| Compound | Space group | Case | Method | Remark | Result | lab value |
|---|---|---|---|---|---|---|
| Al1 In1 N3 Y1 | Imm2 | - | r2SCAN | - | electron effective mass 0.19 m0 | - |
| Mo1 Se4 Ta1 | P6̄m2 | - | rev-vdW-DF2 | - | bulk modulus K 47 GPa | - |
| Cs1 F2 I1 Pb1 | Pmmm | - | PBE | - | calculated bandgap 2.9 eV | - |
| Cs2AgBiCl6 | Fm-3m | on the lattice of Cs2AgInCl6 | optB88-vdW | without LO-TO splitting | highest-frequency Γ mode without LO–TO splitting 310 cm^-1 | unstrained Cs2AgBiCl6 (Fm-3m): highest zone-centre phonon 282 cm⁻¹ (powder, Raman) |
| Nb1 Te2 Y1 | P3̄m1 | - | PBEsol | - | near-Fermi-level density of states (DOS, window half-width ≈ 0.2 eV) 0.521 states/eV per atom; average Fermi velocity 2.940 10⁵ m/s | - |
| Cr2 Cu1 S4 | Fd3̄m | - | r2SCAN | - | magnetic moment per atom 0.7 μ_B/atom | saturation moment per atom 0.71 μB (spinel, approximate value) |
| rocksalt ZnTe | - | - | r2SCAN | - | volume 24 A^3/atom | ZnTe (F-43m): volume 28.22 Å³/atom (diffraction) |
| ordered Ta₀.₅Nb₀.₅P | Imm2 | (001) plane strained biaxially by +1% | PBE | - | strain energy Es 3.765 meV per atom; ⟨σ∥⟩ (tension positive) 3.707 GPa | - |
| CdInGaS4 | P222 | - | PBEsol+D3(BJ) | - | calculated minimum direct band gap 1.627 eV | CdInGaS4 (phase not stated): smallest direct gap 2.85 eV (single crystal, 77 K, optical absorption edge) |
| ordered Ga₀.₅Al₀.₅As | Pmn2₁ | - | PBE | - | mass density 4.337 g/cm3; average nearest-neighbor distance 2.481 Å; lattice parameter a 4.059 Å; unit cell dimension b 8.114 Å; cell length c 5.734 Å; mean distance between the arsenic site and the 4 closest atoms 2.484 Å | - |
| Hf1 Si8 Ti2 Zr1 | C222 | sheared by +1.2% between the [100] and [001] axes | PBEsol | - | near-Fermi-level density of states (DOS, window half-width ≈ 0.4 eV) 0.342 states/eV per atom; strain energy Es 0.725 meV per atom; shear component of the stress tensor 1.297 GPa | - |
| Cu1 In1 Se2 | P4̄m2 | - | PBE | - | lattice parameter a 4.174 Å; cell length c 5.838 Å; mass density 5.490 g/cm3; average nearest-neighbor distance 2.499 Å; shortest Cu nearest-neighbour distance 2.446 Å; first-shell Cu bond distance (max.) 2.446 Å | Cu1 In1 Se2 (chalcopyrite, I-42d): density 5.77 g/cm³ |
| Nb1 Re1 Si4 | C2/m | (001) plane strained biaxially by +1.6% | PBE | - | near-Fermi-level density of states (DOS, window half-width ≈ 0.2 eV) 0.208 states/eV per atom; strain energy Es 9.465 meV per atom; ⟨σ∥⟩ (tension positive) 6.755 GPa | - |
| O3 Sr1 Zr1 | P4mm | - | CHGNet 0.3.0 (machine-learned potential) | - | volume 15 A^3/atom | O3 Sr1 Zr1 (Pnma): volume 13.79 Å³/atom (diffraction) |
| ordered Si₀.₅Ge₀.₅ | Pmm2 | - | r2SCAN | - | volume 21 A^3/atom | - |
| Ge7 Si5 | Cm | - | PBE | - | formation energy 0.0 eV/atom | - |